{"compound": "SrAg₂Si₂", "space_group": "No. 69", "method": "MACE-MPA-0 (machine-learned potential)", "cell volume per atom [Å3/atom]": 21, "measured": "SrAg2Si2 (I4/mmm): volume 20.11 Å³/atom (diffraction)"}
{"compound": "Cs₆AgAuO₂", "space_group": "No. 187", "method": "HSE06 hybrid DFT", "cell volume per atom [Å3/atom]": 42}
{"compound": "hexagonal lutetium oxide", "method": "MACE-MPA-0 (machine-learned potential)", "cell volume per atom [Å3/atom]": 13, "measured": "Lu2O3 (I213): volume 14.02 Å³/atom (diffraction)"}
{"compound": "TiW₃", "space_group": "No. 166", "method": "r2SCAN meta-GGA", "cell volume per atom [Å3/atom]": 16}